hybrid DFT (HSE06) predicts that KV2O4(IO3)3 (Ima2, orthorhombic) has a computed Eg (direct) of 2.94 eV.
DFT-LDA predicts that skutterudite cobalt triarsenide has an average volume per atom of 16.5 Å³ per atom. Measurements on CoAs3 (Im-3) find a volume of 17.20 Å³/atom (diffraction).
r2SCAN0 gives double perovskite caesium sodium bismuth chloride a ΔEf of -1.87 eV/atom.
HSE06+D3 gives Tl2CdSnSe4 (I-42m, tetragonal) a computed Eg (direct) of 0.94 eV. In the lab, Tl2CdSnSe4 (I-42m) shows a band gap of 1.39 eV (optical).
DFT-LDA predicts that lithium azide (C2/m, monoclinic) has an average volume per atom of 9.8 Å³ per atom.
r2SCAN+rVV10, corrected for spin-orbit coupling gives BiTeCl (P63mc) a computed electronic band gap of 0.60 eV. As measured, it has a band gap of 0.77 eV (an absorption edge that doping may raise slightly, at 5 K, by infrared transmission, on thin flakes).
B3LYP gives Bi2Hg3S2Cl8 (C2/m, monoclinic) an average volume per atom of 29.9 Å³ per atom. As measured, it has a volume of 26.40 Å³/atom (293 K, diffraction).
revPBE gives CaSnSiO5 (C2/c, monoclinic) a ΔEf of -2.33 eV/atom.
optB88-vdW predicts that empressite (AgTe) (remark: it relaxed far from the starting structure) has a ΔEf of -0.01 eV/atom.
r2SCAN+rVV10 gives 1:2 ordered perovskite barium magnesium niobium oxide a unit-cell parameter a of 5.765 Å and a length of lattice vector c of 7.076 Å. In experiments on Ba3MgNb2O9 (P-3m1), a = 5.8, c = 7.09 Å (powder X-ray diffraction).
r2SCAN+U gives zinc chromite (Fd-3m, cubic) (remark: the highest polar mode's) a νTO(Γ) of 608 cm^-1.
RPBE gives A15 V3Ge (Pm-3n) a shear modulus (isotropic average) of 48.7 GPa, an aggregate Young's modulus of 134 GPa, a Poisson's ratio (polycrystalline average) of 0.372, a C11 of 240 GPa, a C12 of 141 GPa and a C13 of 141 GPa. Experimentally, it has a C11 of 286.6 GPa (A15, single crystal, 77 K) and a C12 of 104.2 GPa (single crystal, 300 K, ultrasonic pulse technique).
DFT-LDA gives zinc indium telluride (I-4, tetragonal) a ΔEf of -0.32 eV/atom.
MS2 gives CaMg2Bi2 (P-3m1) an average volume per atom of 29.8 Å³ per atom. Measurements on CaMg2Bi2 (P-3m1) find a volume of 29.76 Å³/atom (diffraction).
vdW-DF-cx gives DyAs (Fm-3m) a ΔEf of -1.60 eV/atom. In the lab, it shows a formation enthalpy of -78.1 kcal/mol (NaCl structure).
DFT (r2SCAN) predicts that fluorite-type strontium dichloride (Fm-3m, cubic) has an ε∞ of 2.77. When it is measured, the electronic permittivity is 2.86 (single crystal, 300 K, from classical oscillator fit to measured reflectivity, far-infrared reflectivity).